AlTaO4 [C2/c], +2.25% biaxial strain in the (001) plane, other dimensions held by HSE06@PBE -> calculated electronic band gap 5.22 eV
Ga7N4P3 [R3m] by PET-OMAD-S (machine-learned potential) -> enthalpy of formation -0.30 eV atom⁻¹
diamond cubic Si by PBE0 -> calculated electronic band gap 1.93 eV [measured: band gap = 1.12 eV (cubic, 298 K)]
osbornite (TiN), +0.75% (001) biaxial strain by revTPSS -> average volume per atom 9.7 Å³ per atom [measured: unstrained TiN (Fm-3m): volume = 9.51 Å³/atom (diffraction)]